Calculated properties

Q: What does DFT-r2SCAN give for TiZr3S8 (No. 166)?
A: The atomic volume is 22.9 Å³/atom.

Task: estimate the Hartree-Fock result for nickel(II) orthosilicate spinel ((110) plane strained biaxially by -0.8%).
Answer: atomic volume 9.4 Å³/atom
In experiments on unstrained Ni2SiO4 (Fd-3m), the volume is 9.30 Å³/atom (296 K, diffraction).

Task: estimate the MACE-MPA-0 (machine-learned potential) result for Cu3Ir (No. 187).
Answer: atomic volume 12.8 Å³/atom

Task: estimate the MACE-MPA-0 (machine-learned potential) result for CuV7 (No. 229).
Answer: atomic volume 13.1 Å³/atom

Task: estimate the MACE-MPA-0 (machine-learned potential) result for Heusler TiCo2Al (Fm-3m).
Answer: atomic volume 12.4 Å³/atom

Task: estimate the DFT-PBEsol result for SrCaPt2Ge6 (Amm2).
Answer: atomic volume 19.9 Å³/atom

Task: estimate the LDA+SOC result for Sc2MgGeO6 (No. 164).
Answer: atomic volume 11.3 Å³/atom

Q: What does DFT-PBEsol give for WCoP2 (No. 194)?
A: The atomic volume is 12.9 Å³/atom.

Task: estimate the DFT-PBEsol result for L-antimony(III) oxyfluoride (No. 62).
Answer: atomic volume 17.2 Å³/atom
In the lab, it shows a volume of 16.62 Å³/atom (diffraction).

Task: estimate the BEEF-vdW result for Ga2ZnBaGe (No. 119).
Answer: atomic volume 23.4 Å³/atom

Q: What does optPBE-vdW give for Ca5P8 (No. 12)?
A: The atomic volume is 22.8 Å³/atom.

Task: estimate the r2SCAN+D3(BJ) result for Zr3La (No. 25).
Answer: atomic volume 25.5 Å³/atom